crystal, space group, system, method, volume [Å³/atom], measured
Cs2Ca2H2Cl3F, "Cmme, #67", -, HSE06, 26.1, -
VCo3, "Pm-3m, #221", +3% biaxial strain parallel to (111), MEAM (force field), 11.6, unstrained VCo3 (P6/mmm): volume = 11.21 Å³/atom (diffraction)
Ru3Cu4, "R3m, #160", -, PBEsol, 12.5, -
CsKAs3, Fmmm, -, r2SCAN, 36.4, -
Ni6CuAu, "P2/m, #10", -, N12, 11.5, -
ScPb2TaO6, P4/mbm, -1% uniaxial strain along [100], PBEsol, 13.2, -
TiNbMoCu, "Pmmm, #47", -, vdW-DF2, 16.7, -
Hf5MnCo4, P4/mmm, -, r2SCAN, 15.8, -